Compound & Space group & Case & Method & Remark & Result & observed \\
\hline
TiTaRu2 & P2/m, #10 & - & PET-OMat-S (machine-learned potential) & - & formation energy from the elements -0.16 eV/atom & - \\
ordered MoS0.5Se1.5 & P3m1, #156 & - & PBE+D3(BJ) & - & energy relative to the ordered P-6m2 structure -2.653 meV per atom & - \\
rock-salt tin antimonide & Fm-3m, #225 & - & WC & - & average volume per atom 28.3 Å^3/atom & volume = 28.79 Å³/atom (diffraction) \\
ScInAlN3 & P3m1 & +1.5% uniaxial strain along [11-20], other dimensions held & r²SCAN & doubtful & electron effective mass m* 0.66 m_e & - \\
Y2Ti2O3S3 & P-4m2, #115 & - & LDA & doubtful & magnetic moment per atom 0.00 μB per atom & - \\
CoPt2RuSi4 & Pm, #6 & at 4.5 GPa & r²SCAN & - & lattice parameter a 5.403 Å; b lattice parameter 3.283 Å; unit-cell edge length c 6.096 Å; volumetric mass density 10.18 g/cc; mean NN distance 2.336 Å; min. Si–1NN distance 2.278 Å & - \\
Ge3Si3N8 & R3 & - & GGA-PBE & - & electron effective mass m* 0.34 m_e & - \\
CuZn5O6 & Cm, #8 & - & MACE-MPA-0 (machine-learned potential) & without LO-TO splitting & maximum zone-center phonon frequency (no LO-TO splitting) 504 cm⁻¹ & - \\
Pd3Bi2AlI2 & I-4m2, #119 & - & r2SCAN+rVV10 & - & average volume per atom 25.0 Å^3/atom & - \\
MnSb (manganese antimonide) & P6_3/mmc, #194 & - & GGA-PBE & - & magnetic moment per atom 1.60 μB per atom & saturation moment per atom = 1.75 μB (0 K) \\
Ni8CO & P4/mmm, #123 & - & GGA-PBEsol & - & magnetic moment per atom 0.23 μB per atom & - \\
sodium sulphate-V & - & biaxial ε∥ = +4.5%, (001) plane & GGA-PBEsol & doubtful & harmonic average of the effective mass of holes over crystal directions 7.209 m_e & - \\
V12AsP6 & P-6, #174 & - & GGA-PBE & - & average volume per atom 13.0 Å^3/atom & - \\
MnZn3 & P4/mmm, #123 & - & PET-OMat-S (machine-learned potential) & doubtful & average volume per atom 12.9 Å^3/atom & MnZn3 (Pm-3m): volume = 14.38 Å³/atom (diffraction) \\
ScGa2AlN4 & Pm & +2% uniaxial strain along [010] & GGA-PBEsol & - & calculated energy band gap 2.53 eV & - \\
SnGe3O8 & Immm & - & GGA-PBEsol & doubtful & static dielectric constant ε0 15.7 & - \\
alpha-CsCl & Pm-3m & -0.75% biaxial strain in the (001) plane & GW (G0W0 from LDA) & - & calculated energy band gap 7.86 eV & unstrained CsCl (Pm-3m): band gap = 8.2 eV \\
LiMg2Tl & Fm-3m, #225 & - & LAK & - & average volume per atom 21.2 Å^3/atom & volume = 19.97 Å³/atom (diffraction) \\
Na3BaLuSe4 & P-43m & +0.5% uniaxial strain along [001] & GGA-PBEsol & - & electron effective mass m* 0.30 m_e & - \\
Mn2Ni4InSb & R-3m, #166 & biaxial ε∥ = +1%, (0001) plane & GGA-PBE & - & average volume per atom 14.1 Å^3/atom & - \\
ordered Sn0.375Si0.125Ge0.5 & P-43m, #215 & biaxial ε∥ = -1.2%, (001) plane & GFN1-xTB (tight binding) & - & average volume per atom 26.4 Å^3/atom & - \\
ordered PtSn0.5Si0.5 & Pmn2_1, #31 & - & rev-vdW-DF2 & - & formation energy from the elements -0.47 eV/atom & - \\
Ta3VO10 & Pm, #6 & - & SevenNet-l3i5 (machine-learned potential) & - & wavenumber of the lowest-lying optical phonon at the Brillouin zone centre (negative if imaginary) -214.3 cm⁻¹ & - \\
AgIn2N & P4/mmm & on the lattice of AgLi2N & GGA-PBEsol & - & density of states at the Fermi energy 0.419 states/eV per atom; mean Fermi velocity ⟨vF⟩ 6.004 10⁵ m/s & - \\